DFT results

Formula, Space group, Case, Theory, Remark, Result, experiment
VNi7Ge2, "I4/mmm, no. 139", at 6 GPa, MS2, -, density of states within about 0.2 eV of the Fermi level 0.439 states/eV per atom, -
Mg5PrY2, "I4/mmm, no. 139", -, SevenNet-0 (machine-learned potential), -, lowest optical phonon at the zone centre (negative if imaginary) 67.33 cm⁻¹, -
Ag2Al2S3Te, "C2, no. 5", "+1.6% uniaxial strain along [001], other dimensions held", DFT (PBEsol), -, "energy relative to the unstrained cell 1.459 meV/atom; uniaxial stress, positive in tension 1.339 GPa", -
WCl3Br, C2/m, at 0.5 GPa, MACE-MPA-0+D3(BJ) (machine-learned potential), -, volume 23.2 Å³/atom, -
P, P42/mnm, -, M06-SX, -, calculated band gap 0.00 eV, "P (orthorhombic layered black phosphorus, Cmce): band gap = 0.3 eV (electrical measurements)"
Mg6GeO8, "Fm-3m, no. 225", "+1.6% biaxial strain in the (001) plane, other dimensions held", mTASK, -, mean electron effective mass 0.42 m_e, -
CrIrPd6, "P4/mmm, no. 123", -, DFT (r2SCAN), doubtful, lowest optical phonon at the zone centre (negative if imaginary) 79.33 cm⁻¹, -
C18H10Cl2N2O4, "P2_1/c, no. 14", at 6 GPa, r2SCAN+D3(BJ), -, lowest optical phonon at the zone centre (negative if imaginary) 58.56 cm⁻¹, -
Pb5ZnSe6, C2/m, +2% uniaxial strain along [001], GW (G₀W₀@HSE06), -, calculated smallest direct gap 1.124 eV, -
CuCd2GaTe4, "I-42m, no. 121", -, PET-MAD-S 1.6 (machine-learned potential), -, volume 31.1 Å³/atom, -
Au2HgSiS3Se, Cm, -, PBEsol+D3(BJ), doubtful: it includes the strain energy of another functional's geometry, formation energy -0.18 eV/atom, -
Hf4InGa, "Cmmm, no. 65", -, DFT (r2SCAN), -, volume 20.8 Å³/atom, -
Mn3MoO6, "R-3, no. 148", -, r2SCAN+rVV10, -, onset of strong absorption (10 per μm) 0.588 eV; reflectance at 589 nm 10.36 %; refractive index at 589 nm 1.652; extinction coefficient at 589 nm 0.582; refractive index at 193 nm 2.135; extinction coefficient at 193 nm 1.153, -
Mo5Ni2, "C2/m, no. 12", -, DFT (PBEsol), -, formation energy 0.19 eV/atom, -
Mg2CdS2Te, "Cmc2_1, no. 36", -, DFT (r2SCAN), -, calculated smallest direct gap 2.773 eV, -
Cs2SnBr4I2, "I4/mmm, no. 139", -, WC, doubtful: it includes the strain energy of another functional's geometry, formation energy -1.30 eV/atom, -
TaAg8, I4/mmm, -, TM, doubtful: it includes the strain energy of another functional's geometry, formation energy 0.21 eV/atom, -
Cd3Zn2Se5, Imm2, -, Stillinger-Weber (force field), -, bulk modulus 60 GPa, -
Ti8Mn3Ag, "P4/mmm, no. 123", -, DFT (r2SCAN), -, density 5.990 g/cm³; mean distance to the nearest neighbour 2.615 Å; lattice constant a 3.002 Å; lattice constant c 20.16 Å; mean distance from the Mn site to its 8 nearest neighbours 2.549 Å, -
Ta3SiC, "Cmcm, no. 63", -, DFT (r2SCAN), -, density of states within about 0.2 eV of the Fermi level 0.398 states/eV per atom; shear modulus (Hill average) 136.0 GPa; Young's modulus (Hill average) 346.4 GPa; Poisson's ratio (Hill average) 0.274; longitudinal speed of sound in a polycrystal 5.650 km/s; transverse speed of sound in a polycrystal 3.154 km/s, -
NiAsO2, "P1, no. 1", spins ferromagnetic, DFT (PBEsol), -, calculated band gap 0.00 eV, -
PbAuF5, "P-1, no. 2", -, SevenNet-0 (machine-learned potential), doubtful: it relaxed to a cell whose proportions differ from the given one's by over 8%, volume 23.0 Å³/atom, -
FeCoPt5, "R3m, no. 160", +0.5% uniaxial strain along [0001], DFT (r2SCAN), -, density of states within about 0.2 eV of the Fermi level 0.814 states/eV per atom; spin polarisation near the Fermi level -30.38 %; largest spin moment on one atom 3.212 μB, -
MoPt2Al4, "R-3m, no. 166", -, PBEsol+DMFT, -, calculated band gap 0.00 eV, -